DFT results

## KMoO6Ta (Cc)
HSE results
calculated minimum direct band gap: 4.25 eV
calculated band gap with SOC: 4.11 eV
density: 4.69 g/cm^3
energy above the convex hull of competing phases: 3 meV atom⁻¹

## Cs11NaMg2Ge16 (P21)
HSE results
calculated minimum direct band gap: 2.03 eV
calculated band gap with SOC: 1.94 eV

## BeRuSiZr (F-43m)
GGA-PBEsol results
calculated minimum direct band gap: 0.40 eV

## BiO5Tc (P-1)
HSE results
calculated minimum direct band gap: 2.61 eV

## GeLi2MgSe4 (I-42m)
HSE results
calculated minimum direct band gap: 2.72 eV
calculated band gap with SOC: 2.59 eV

## HfO20Si8Sr2 (I422)
PBE0 results
calculated minimum direct band gap: 7.26 eV
density: 3.69 g/cm^3
energy above the convex hull of competing phases: 40 meV atom⁻¹

## MgSe2 (Pnnm)
HSE results
calculated minimum direct band gap: 2.18 eV

## Al3F11H4Rb6 (Pmmm)
HSE results
calculated minimum direct band gap: 5.02 eV
calculated band gap with SOC: 5.02 eV

## La5O12Y3 (P1)
HSE results
calculated minimum direct band gap: 5.44 eV
calculated band gap with SOC: 5.39 eV
density: 5.65 g/cm^3
energy above the convex hull of competing phases: 13 meV atom⁻¹

## Cr7O12Rb3 (C2/m)
HSE results
calculated minimum direct band gap: 4.14 eV

## magnesium selenide (Pa-3)
HSE results
calculated minimum direct band gap: 2.68 eV
calculated band gap with SOC: 2.57 eV
measured: MgSe (zinc blende, F-43m): band gap 4.05 eV (300 K); MgSe (zincblende, F-43m): band gap 4.0 eV

## ThHf2Se6 (P-31m)
HSE results
calculated minimum direct band gap: 2.33 eV
calculated band gap with SOC: 1.79 eV

## Ba2Cl7Sc (P21)
HSE results
calculated minimum direct band gap: 5.14 eV

## TaIrSn (P42/mmc)
HSE results
calculated minimum direct band gap: 1.22 eV
measured: TaIrSn (F-43m): smallest direct gap 2.4 eV (powder, diffuse reflectance)

## CdCuGaS3 (I-42d)
HSE results
calculated minimum direct band gap: 1.85 eV

## Ge2MgO5 (Cmcm)
HSE results
calculated minimum direct band gap: 4.57 eV
density: 4.92 g/cm^3
energy above the convex hull of competing phases: 83 meV atom⁻¹